First-principles data

As measured, FeSi (P213) has a bulk modulus of 172 GPa (B20, powder, X-ray diffraction in multianvil apparatus).
Q: What does HSE give for epsilon-FeSi (P2_13, cubic)?
A: The bulk modulus is 258 GPa.

Q: What does HSE give for intermetallic TiWAl10 (P312, trigonal)?
A: The bulk modulus is 116 GPa.

Q: What does GGA-PBEsol give for VPt2TeSe5 (Cm, monoclinic)?
A: The bulk modulus is 48 GPa.

Q: What does r²SCAN give for intermetallic BaIrCu2 (R-3m, rhombohedral)?
A: The bulk modulus is 80 GPa.

Task: estimate the MACE-MPA-0 (machine-learned potential) result for Ag2Sb2MnSe6 (C2/c, monoclinic).
Answer: bulk modulus 23 GPa

Q: What does MACE-MPA-0 (machine-learned potential) give for intermetallic ZrNi5Ag2 (I4/mmm, tetragonal)?
A: The bulk modulus is 148 GPa.

Task: estimate the r²SCAN result for Ga3PAs2 (P-3m1).
Answer: bulk modulus 87 GPa

Task: estimate the HSE result for intermetallic Pd4AgGa (Cmmm, orthorhombic).
Answer: bulk modulus 150 GPa

Q: What does r²SCAN give for intermetallic La6Co2Ni (P-31m, trigonal)?
A: The bulk modulus is 21 GPa.

Task: estimate the GGA-PBEsol result for PbTeWO6 (P3).
Answer: bulk modulus 53 GPa

Task: estimate the MACE-MPA-0 (machine-learned potential) result for NiRuIrMgC (Pmmm, orthorhombic).
Answer: bulk modulus 203 GPa

Task: estimate the GGA-PBEsol result for BaAuZn2Pb (I4mm) (on the lattice of BaAuZn2Ge).
Answer: bulk modulus 104 GPa

Task: estimate the SevenNet-l3i5 (machine-learned potential) result for the nickel vanadium germanide NiV2Ge2 (C2/m, monoclinic).
Answer: bulk modulus 148 GPa

Task: estimate the vdW-DF-cx result for the silver iridium sulfide AgIrS2 (P-3m1, trigonal).
Answer: bulk modulus 111 GPa

Task: estimate the GGA-PBEsol result for the ruthenium oxide Ru9O10 (P-1, triclinic).
Answer: bulk modulus 203 GPa

Q: What does MACE-MPA-0 (machine-learned potential) give for BiBa2SbO2Te3 (Cm, monoclinic)?
A: The bulk modulus is 30 GPa.

Q: What does GGA-PBEsol give for the molybdenum iridium silicide MoIrSi (Pnma, orthorhombic)?
A: The bulk modulus is 283 GPa.

Q: What does PET-OMat-S (machine-learned potential) give for Co4PtPdNi2 (Cmmm) (at 10 GPa)?
A: The bulk modulus is 205 GPa.

Task: estimate the MACE-MPA-0 (machine-learned potential) result for the yttrium gallium oxide YGaO3 (R3c, rhombohedral).
Answer: bulk modulus 122 GPa

Q: What does HSE give for the silver selenide Ag2Se (Pn-3m, cubic)?
A: The bulk modulus is 36 GPa.

Task: estimate the PET-OMat-S (machine-learned potential) result for Pd6Ge2Si (P-62m).
Answer: bulk modulus 155 GPa

Q: What does PET-OMat-S (machine-learned potential) give for the vanadium titanium hafnium nitride V2Ti3Hf2N7 (R3m, rhombohedral)?
A: The bulk modulus is 256 GPa.

Q: What does SevenNet-0 (machine-learned potential) give for the scandium titanium niobium silicide ScTiNb2Si2 (Ima2, orthorhombic) (remark: doubtful: it relaxed to a cell whose proportions differ from the given one's by over 8%)?
A: The bulk modulus is 139 GPa.

Task: estimate the GGA-PBEsol result for Cs4CdZnSn2 (C2/m) (on the lattice of Rb4CdZnSn2).
Answer: bulk modulus 19 GPa